## NbTi$_2$Zr$_2$N$_5$ (space group Immm), at 8 GPa
SevenNet-l3i5 (machine-learned potential) results
volume: 11 Å³/atom

## sodium thioarsenate (Na$_3$AsS$_4$) (space group P$\bar{4}$2$_1$c), -2.4% biaxial strain in the (100) plane
PBE+D3(BJ) results
volume: 20 Å³/atom

## Ta$_2$Zr$_3$ (space group P3m1)
PET-OMAD-S (machine-learned potential) results
volume: 20 Å³/atom

## GaB2N2As (space group P3m1), at 7.5 GPa
PBE results
volume: 10 Å³/atom

## IrCuAl (space group C2/m)
r²SCAN results
volume: 13 Å³/atom

## ordered InAs$_{0.75}$Sb$_{0.25}$ (space group Pmm2)
GFN1-xTB (tight binding) results
volume: 30 Å³/atom

## ordered Ba$_{0.8}$Sr$_{0.2}$ZrO$_3$ (space group Cmmm), +1.5% biaxial strain in the (001) plane
rigid-ion Morse (force field) results
volume: 15 Å³/atom

## willemite-II silicon nitride, -1% biaxial strain in the (111) plane
GFN1-xTB (tight binding) results
volume: 10 Å³/atom
measured: unstrained Si3N4 (P63/m): volume 10.40 Å³/atom (295 K, diffraction)

## PtCoGeSi (space group P2$_1$)
PBEsol results
volume: 14 Å³/atom

## bct Si (space group I4/mmm)
LDA results
volume: 21 Å³/atom
measured: Si (Fd-3m): volume 20.02 Å³/atom (298 K, diffraction)

## ordered MoS$_{0.5}$Se$_{1.5}$ (space group P3m1)
GFN1-xTB (tight binding) results
remark: doubtful: it relaxed to a cell whose proportions differ from the given one's by over 8%
volume: 20 Å³/atom